Simulation summary

Q: What does SevenNet-l3i5 (machine-learned potential) give for Sr2HfPbO6 (P4/mmm)?
A: The polycrystalline shear modulus in the Voigt-Reuss-Hill approximation is 72.91 GPa, the VRH Young's modulus is 184.7 GPa, the C11 is 268.8 GPa, the C12 is 68.19 GPa, the C13 is 63.91 GPa and the C33 is 257.9 GPa.

Q: What does PET-MAD-S 1.6+D3(BJ) (machine-learned potential) give for Al2 N7 Sc3 Y2 (No. 160)?
A: The polycrystalline shear modulus in the Voigt-Reuss-Hill approximation is 143.1 GPa, the VRH Young's modulus is 345.0 GPa, the C11 is 377.2 GPa, the C12 is 123.3 GPa, the C13 is 76.77 GPa and the C33 is 447.4 GPa.

Q: What does MACE-MPA-0 (machine-learned potential) give for C5 Ge1 Si5 Sn1 (No. 8)?
A: The polycrystalline shear modulus in the Voigt-Reuss-Hill approximation is 80.59 GPa and the VRH Young's modulus is 204.1 GPa.

Q: What does PET-OMat-S (machine-learned potential) give for Bi1 O3 Ti1 (No. 221)?
A: The polycrystalline shear modulus in the Voigt-Reuss-Hill approximation is 57.75 GPa, the VRH Young's modulus is 156.4 GPa, the C11 is 286.0 GPa, the C12 is 126.0 GPa, the C44 is 46.32 GPa and the Poisson's ratio (Voigt–Reuss–Hill average) is 0.355.

Q: What does DFT (LDA) give for CsGeCl3 (R3m)?
A: The polycrystalline shear modulus in the Voigt-Reuss-Hill approximation is 15.24 GPa, the VRH Young's modulus is 36.94 GPa, the C11 is 43.15 GPa, the C12 is 10.63 GPa and the C13 is 13.46 GPa.

Q: What does DFT-PBEsol give for Cd4S2SeTe (Pm)?
A: The polycrystalline shear modulus in the Voigt-Reuss-Hill approximation is 15.11 GPa, the VRH Young's modulus is 41.35 GPa, the Poisson's ratio (Voigt–Reuss–Hill average) is 0.368, the vL (polycrystal) is 3.671 km/s and the S-wave velocity of the polycrystalline material is 1.678 km/s.

Task: estimate the SevenNet-0 (machine-learned potential) result for C1 Si2 Sn2 (No. 160).
Answer: polycrystalline shear modulus in the Voigt-Reuss-Hill approximation 14.97 GPa, VRH Young's modulus 41.31 GPa, C11 66.07 GPa, C12 47.32 GPa, C13 49.02 GPa and C33 106.0 GPa

Q: What does MACE-MPA-0+D3(BJ) (machine-learned potential) give for Ge3 N8 Sn3 (No. 44)?
A: The polycrystalline shear modulus in the Voigt-Reuss-Hill approximation is 99.50 GPa, the VRH Young's modulus is 256.4 GPa, the Poisson's ratio (Voigt–Reuss–Hill average) is 0.289, the Vickers hardness predicted by an empirical model is 15.02 GPa, the vL (polycrystal) is 6.913 km/s and the S-wave velocity of the polycrystalline material is 3.768 km/s.

Task: estimate the SevenNet-0 (machine-learned potential) result for Co2 Li3 O6 Zn1 (No. 12).
Answer: polycrystalline shear modulus in the Voigt-Reuss-Hill approximation 30.52 GPa and VRH Young's modulus 82.23 GPa

Task: estimate the MEAM (force field) result for Fe4CoNi3 (I4/mmm).
Answer: polycrystalline shear modulus in the Voigt-Reuss-Hill approximation 67.01 GPa, VRH Young's modulus 180.1 GPa, C11 336.5 GPa, C12 89.85 GPa, C13 145.3 GPa and C33 292.0 GPa

Task: estimate the PET-MAD-S 1.6 (machine-learned potential) result for O5 Sb1 Ta1 (No. 6).
Answer: polycrystalline shear modulus in the Voigt-Reuss-Hill approximation 67.37 GPa, VRH Young's modulus 181.2 GPa, Poisson's ratio (Voigt–Reuss–Hill average) 0.344, vL (polycrystal) 6.547 km/s, S-wave velocity of the polycrystalline material 3.190 km/s and θD from the mean sound velocity 445.8 K

Q: What does DFT-PBEsol give for half-Heusler TiNiSn (F-43m)?
A: The polycrystalline shear modulus in the Voigt-Reuss-Hill approximation is 75.44 GPa, the VRH Young's modulus is 191.9 GPa, the C11 is 248.3 GPa, the C12 is 86.51 GPa and the C44 is 72.00 GPa.
In experiments on TiNiSn (F-43m), the shear modulus is 67.5 GPa (half-Heusler, isotropic polycrystal, printed as c44, RUS) and the Young's modulus is 171.6 GPa.

Q: What does PET-OMAD-S (machine-learned potential) give for Hf1 N4 Ta1 V2 (No. 156)?
A: The polycrystalline shear modulus in the Voigt-Reuss-Hill approximation is 155.7 GPa, the VRH Young's modulus is 397.0 GPa, the C11 is 516.1 GPa, the C12 is 178.9 GPa, the C13 is 174.8 GPa and the C33 is 559.0 GPa.

Task: estimate the DFT-PBEsol result for Sr2HfSnO6 (P4/mmm) (at 6 GPa).
Answer: polycrystalline shear modulus in the Voigt-Reuss-Hill approximation 106.7 GPa, VRH Young's modulus 270.4 GPa, C11 331.9 GPa, C12 158.7 GPa and C13 94.46 GPa

Task: estimate the PET-OMat-S (machine-learned potential) result for Co3 Cu4 (No. 166).
Answer: polycrystalline shear modulus in the Voigt-Reuss-Hill approximation 66.56 GPa, VRH Young's modulus 175.8 GPa, C11 291.5 GPa, C12 130.8 GPa, C13 85.64 GPa and C33 283.9 GPa

Task: estimate the PET-OMat-S (machine-learned potential) result for O5 Sn1 W1 (No. 6).
Answer: polycrystalline shear modulus in the Voigt-Reuss-Hill approximation 65.73 GPa, VRH Young's modulus 166.5 GPa, Poisson's ratio (Voigt–Reuss–Hill average) 0.267, vL (polycrystal) 5.691 km/s, S-wave velocity of the polycrystalline material 3.210 km/s and θD from the mean sound velocity 438.7 K

Task: estimate the PET-OMat-S (machine-learned potential) result for Co1 Ni3 (No. 166).
Answer: polycrystalline shear modulus in the Voigt-Reuss-Hill approximation 97.23 GPa, VRH Young's modulus 250.5 GPa, C11 357.6 GPa, C12 132.9 GPa, C13 103.8 GPa and C33 379.2 GPa

Task: estimate the MACE-MPA-0 (machine-learned potential) result for Cl6 Rb2 W1 Zr1 (No. 164) (remark: doubtful: it relaxed to a cell whose proportions differ from the given one's by over 8%).
Answer: polycrystalline shear modulus in the Voigt-Reuss-Hill approximation 10.62 GPa, VRH Young's modulus 28.20 GPa, C11 42.37 GPa, C12 18.88 GPa, C13 17.11 GPa and C33 56.58 GPa

Task: estimate the SevenNet-l3i5+D3(BJ) (machine-learned potential) result for S3 Se3 Sn2 Ti1 (No. 156).
Answer: polycrystalline shear modulus in the Voigt-Reuss-Hill approximation 19.59 GPa, VRH Young's modulus 49.96 GPa, C11 109.9 GPa, C12 39.61 GPa, C13 15.85 GPa and C33 34.40 GPa

Q: What does GFN1-xTB (tight binding) give for In2Al3P5 (Imm2)?
A: The polycrystalline shear modulus in the Voigt-Reuss-Hill approximation is 32.15 GPa and the VRH Young's modulus is 83.57 GPa.

Task: estimate the bond-order (force field) result for zinc-blende ZnTe.
Answer: polycrystalline shear modulus in the Voigt-Reuss-Hill approximation 20.99 GPa, VRH Young's modulus 56.23 GPa, C11 78.29 GPa, C12 48.35 GPa, C44 26.34 GPa and Poisson's ratio (Voigt–Reuss–Hill average) 0.339
In the lab, ZnTe (F-43m) shows a shear modulus of 23.4 GPa, a Young's modulus of 61.3 GPa (bulk sample, nanoindentation), a C11 of 72.2 GPa (cubic), a C12 of 40.7 GPa (300 K), a C44 of 31.2 GPa (cubic) and a Poisson's ratio of 0.3 (isotropic average of measured elastic constants).

Task: estimate the DFT-PBE result for tetragonal ZrO2.
Answer: polycrystalline shear modulus in the Voigt-Reuss-Hill approximation 50.73 GPa, VRH Young's modulus 138.1 GPa, C11 337.6 GPa, C12 210.2 GPa and C13 52.89 GPa
As measured, it has a Young's modulus of 210 GPa (tetragonal, ceramic, approximate value, Y2O3-stabilised). As measured, ZrO2 (baddeleyite, P21/c) has a shear modulus of 97 GPa.

Q: What does MACE-MPA-0 (machine-learned potential) give for Hf1 O4 W1 (No. 7)?
A: The polycrystalline shear modulus in the Voigt-Reuss-Hill approximation is 64.54 GPa, the VRH Young's modulus is 173.6 GPa, the Poisson's ratio (Voigt–Reuss–Hill average) is 0.345, the vL (polycrystal) is 5.207 km/s, the S-wave velocity of the polycrystalline material is 2.534 km/s and the θD from the mean sound velocity is 372.9 K.

Task: estimate the DFT-PBE result for Ga3SbAs2 (I-4m2) (remark: doubtful).
Answer: polycrystalline shear modulus in the Voigt-Reuss-Hill approximation 34.12 GPa, VRH Young's modulus 84.56 GPa, C11 103.1 GPa, C12 21.68 GPa, C13 37.15 GPa and C33 88.00 GPa

Task: estimate the DFT-PBEsol result for zinc-blende CdSe.
Answer: polycrystalline shear modulus in the Voigt-Reuss-Hill approximation 15.72 GPa, VRH Young's modulus 42.90 GPa, C11 64.69 GPa, C12 46.79 GPa and C44 22.92 GPa
Measurements on CdSe (F-43m) find a Young's modulus of 53 GPa (film, on GaSb (211)B substrate, nanoindentation). Measurements on CdSe (P63mc) find a shear modulus of 15 GPa (polycrystal, 298 K).

Task: estimate the PET-OMat-S (machine-learned potential) result for Al2 As1 Bi1 (No. 156).
Answer: polycrystalline shear modulus in the Voigt-Reuss-Hill approximation 24.18 GPa, VRH Young's modulus 62.06 GPa, C11 81.19 GPa, C12 32.08 GPa, C13 27.36 GPa and C33 93.92 GPa

Q: What does PET-MAD-S 1.6+D3(BJ) (machine-learned potential) give for Ga4 S1 Se3 (No. 156)?
A: The polycrystalline shear modulus in the Voigt-Reuss-Hill approximation is 21.47 GPa, the VRH Young's modulus is 53.76 GPa, the C11 is 105.1 GPa, the C12 is 29.18 GPa, the C13 is 10.91 GPa and the C33 is 45.90 GPa.

Task: estimate the PET-OMAD-S (machine-learned potential) result for Pt2 Si3 V1 (No. 26).
Answer: polycrystalline shear modulus in the Voigt-Reuss-Hill approximation 92.34 GPa, VRH Young's modulus 237.6 GPa, Poisson's ratio (Voigt–Reuss–Hill average) 0.286, vL (polycrystal) 5.466 km/s, S-wave velocity of the polycrystalline material 2.991 km/s and θD from the mean sound velocity 411.1 K

Task: estimate the PET-OMAD-S+D3(BJ) (machine-learned potential) result for Ge1 N2 Zn1 (No. 166).
Answer: polycrystalline shear modulus in the Voigt-Reuss-Hill approximation 117.0 GPa, VRH Young's modulus 297.8 GPa, C11 476.9 GPa, C12 124.9 GPa, C13 79.41 GPa and C33 447.3 GPa

Task: estimate the MACE-MPA-0 (machine-learned potential) result for HfCo6Ge3Si3 (P-6m2).
Answer: polycrystalline shear modulus in the Voigt-Reuss-Hill approximation 103.1 GPa, VRH Young's modulus 263.7 GPa, C11 323.6 GPa, C12 121.8 GPa, C13 118.4 GPa and C33 441.6 GPa

Task: estimate the DFT-PBEsol result for Sn3N4 (P31c).
Answer: polycrystalline shear modulus in the Voigt-Reuss-Hill approximation 43.97 GPa, VRH Young's modulus 117.4 GPa, C11 179.2 GPa, C12 90.78 GPa and C13 84.88 GPa
Experimentally, Sn3N4 (γ, spinel, Fd-3m) has a shear modulus of 64 GPa (nanoindentation).

Q: What does SevenNet-l3i5 (machine-learned potential) give for In1 O5 Sc1 Zn2 (No. 194)?
A: The polycrystalline shear modulus in the Voigt-Reuss-Hill approximation is 48.37 GPa, the VRH Young's modulus is 129.9 GPa, the C11 is 213.8 GPa, the C12 is 129.5 GPa, the C13 is 84.24 GPa and the C33 is 220.1 GPa.